Calculated properties

* SO2 (Aea2), +1% uniaxial strain along [010]: HSE06+D3 volume 19.1 Å³ per atom [expt.: unstrained SO2 (Aea2): volume 18.45 Å³/atom (143 K, diffraction)]
* GaAuGeSe4 (I-4): PBEsol (remark: without LO-TO splitting) top optical phonon 276 cm⁻¹
* HgAg2SiOTe3 (Cm): MACE-MPA-0+D3(BJ) (machine-learned potential) energy of formation -0.31 eV per atom
* Zn3CoMg2 (R-3m): r²SCAN energy of formation -0.11 eV per atom
* Ga2CuPt4La (C2/m), under biaxial strain of +1.5% in the (001) plane: r²SCAN volume 17.7 Å³ per atom
* RuTiO3 (R-3m): PBEsol lattice constant a 4.757 Å, lattice constant c 8.090 Å, density 6.187 g/cm³, mean distance to the nearest neighbour 2.015 Å
* Sn3GaIn2Ag2 (C222), (100) in-plane biaxial strain of +2%, no out-of-plane cell relaxation: PBEsol calculated band gap 0.00 eV
* BiOsBa2O6 (R-3): r²SCAN net moment 0.30 μB per atom
* TiSnF6 (Fm-3m): HSE06 onset of strong absorption (10 per μm) 5.509 eV, reflectance at 589 nm 5.672 %, refractive index at 589 nm 1.625, extinction coefficient at 589 nm 0.000, refractive index at 193 nm 1.497, extinction coefficient at 193 nm 1.035
* Ga6P4SbAs (C222): GFN1-xTB (tight binding) bulk modulus 65 GPa
* UAsTe (P4/nmm), under biaxial strain of +1.5% in the (001) plane: MS0 net moment 0.82 μB per atom [expt.: unstrained UAsTe (I4/mmm): saturation moment per atom 0.43 μB (magnetization)]
* Ir2Co3Si5 (C2/m): PBEsol energy of formation -0.45 eV per atom
* NbZrHf2S8 (P3m1), at 4 GPa: rev-vdW-DF2 density of states within about 0.4 eV of the Fermi level 0.243 states/eV per atom
* FeCs2BrF6 (I4/mmm), magnetic ordering: ferromagnetic: LDA+U largest spin moment on one atom 3.905 μB
* Ga2Rh2La (P4/nmm): PET-OMat-S (machine-learned potential) shear modulus (Hill average) 24.53 GPa, Young's modulus (Hill average) 68.53 GPa, elastic constant C11 152.6 GPa, elastic constant C12 82.16 GPa, elastic constant C13 93.48 GPa, elastic constant C33 158.2 GPa
* Mg3S2Te (Immm): PET-OMAD-S (machine-learned potential) bulk modulus 64 GPa